Computed values

potassium thorium arsenide (K₂ThAs₂) (P3̄m1) / GGA-PBE / computed band gap 0.00 eV
Rb₈(O₂)Br₆ (I4/mmm) / DD-r²SCANH with spin-orbit coupling / computed band gap 5.45 eV
Sr2Cd3I10 (P-3m1) / HSE06+D3 / computed band gap 3.31 eV
silver fluoride (Ag₃F₂) (C2/m) / HSE06 / computed band gap 2.88 eV
Li₂Be(CO₃)₂ (P1) / HSE06 / computed band gap 6.52 eV
Zn(OH)₂ (P3̄m1) / HSE06 / computed band gap 4.56 eV
intermetallic GdZn₃ (Pm3̄m) / r²SCAN / computed band gap 0.00 eV
intermetallic HoPt₄ (I4/m) / r²SCAN (remark: 4f levels left out) / computed band gap 0.00 eV
beta-MgCl2 (P-3m1) / QSGW / computed band gap 9.67 eV [experiment: MgCl2 (R-3m): band gap 7.5 eV (estimated from Cl K X-ray emission and absorption spectra)]
intermetallic Ca₅AuBi₃ (P6₃/mcm) / HSE06 / computed band gap 0.00 eV
scandium aluminum arsenide (ScAlAs₂) (I4̄2d) / r²SCANh / computed band gap 2.16 eV
thallium scandium telluride (TlScTe₂) (R3̄m) / HSE06 / computed band gap 0.67 eV
cesium potassium platinum phosphide (CsKPtP₂) (Pc) / HSE06 / computed band gap 0.00 eV
sodium calcium bismuth oxide (Na₂CaBi₂O₅) (P1) / HSE06 / computed band gap 2.89 eV
Sr2SbI (Fd-3m) / HSE06 / computed band gap 1.70 eV
Hf₃TeSe₂S₃ (Cm) / HSE06 / computed band gap 1.24 eV